Calculated properties

When hexagonal Ti4InSiN2 (P-6m2, #187) is calculated with GGA-PBEsol (remark: without LO-TO splitting), the ω_max(Γ) is 602 cm-1.

We ran MACE-MPA-0 (machine-learned potential) on Ti2ZnN (P63/mmc) (remark: without LO-TO splitting) and found that its ω_max(Γ) is 488 cm-1.

When orthorhombic RbKPdBr4 (Pmmm, #47) is calculated with vdW-DF2 (remark: without LO-TO splitting), the ω_max(Γ) is 213 cm-1.

We ran HSE on tetragonal RhSn2 (I4/mcm, #140) (remark: without LO-TO splitting) and found that its ω_max(Γ) is 236 cm-1.

We ran r²SCAN on rhombohedral GaAl2BP4 (R3m, #160) (remark: without LO-TO splitting) and found that its ω_max(Γ) is 725 cm-1.

We ran rVV10 on hexagonal MgGeS2 (P6_3mc, #186) (remark: without LO-TO splitting) and found that its ω_max(Γ) is 375 cm-1.

We ran GGA-PBEsol on ZnSiN2 (I-42d) (+2% biaxial strain in the (110) plane, other dimensions held) (remark: without LO-TO splitting) and found that its ω_max(Γ) is 835 cm-1.

When monoclinic ZrTi2O6 (Cm, #8) (at 10 GPa) is calculated with r²SCAN (remark: without LO-TO splitting), the ω_max(Γ) is 846 cm-1.

We ran PET-MAD-S 1.6 (machine-learned potential) on monoclinic Pb2Cd2S3Te (Cm, #8) (+1.6% uniaxial strain along [010], other dimensions held) (remark: without LO-TO splitting) and found that its ω_max(Γ) is 232 cm-1.

We ran SevenNet-l3i5 (machine-learned potential) on orthorhombic CoMo3 (Immm, #71) (-0.5% uniaxial strain along [001]) (remark: without LO-TO splitting) and found that its ω_max(Γ) is 223 cm-1.

We ran r²SCAN on monoclinic Rb2SnCd2Te4 (C2/m, #12) (on the lattice of Rb2SnZn2Te4) (remark: without LO-TO splitting) and found that its ω_max(Γ) is 169 cm-1.

In experiments on ZrGeO4 (I41/a), the highest zone-centre phonon is 802 cm⁻¹ (powder, Raman spectroscopy). When orthorhombic ZrGeO4 (Cmmm, #65) is calculated with PET-OMAD-S (machine-learned potential) (remark: without LO-TO splitting), the ω_max(Γ) is 775 cm-1.